[r²SCAN+rVV10] KHgAs (space group P6_3/mmc): bulk modulus B_0 = 32 GPa
[PBE] PbTaO3 (space group Fd-3m): bulk modulus B_0 = 144 GPa
[r2SCAN] Gd2Ni2Pb (space group P4/mbm): bulk modulus B_0 = 83 GPa
[r2SCAN] ScTi2AlC4 (space group Immm): bulk modulus B_0 = 215 GPa
[PBE] CrMn2C2 (space group Pnma): bulk modulus B_0 = 302 GPa
[PBE] CrSi2 (space group I4/mmm): bulk modulus B_0 = 196 GPa; vs expt.: CrSi2 (P6222): bulk modulus 172 GPa (single crystal)
[r2SCAN] RbAuTe (space group P6_3/mmc): bulk modulus B_0 = 31 GPa
[r2SCAN] Nb5Al4C5N4 (space group R3m): bulk modulus B_0 = 256 GPa
[r2SCAN] BaY2CuO5 (space group Pnma): bulk modulus B_0 = 132 GPa
[r2SCAN] Ti8InPb (space group P4/m): bulk modulus B_0 = 109 GPa
[r²SCAN+U] alpha-Al2O3 (space group R-3c): bulk modulus B_0 = 256 GPa; vs expt.: bulk modulus 251 GPa (corundum)
[r2SCAN] Heusler Ni2FeAl: bulk modulus B_0 = 182 GPa
[r2SCAN] FeAu (space group P4/mmm): bulk modulus B_0 = 159 GPa
[PBE] NaI (space group Fm-3m): bulk modulus B_0 = 15 GPa; vs expt.: bulk modulus 15.1 GPa (rocksalt, 293 K)
[r2SCAN] alumotantite (AlTaO4): bulk modulus B_0 = 262 GPa
[r2SCAN] W3CoB (space group Cmcm): bulk modulus B_0 = 288 GPa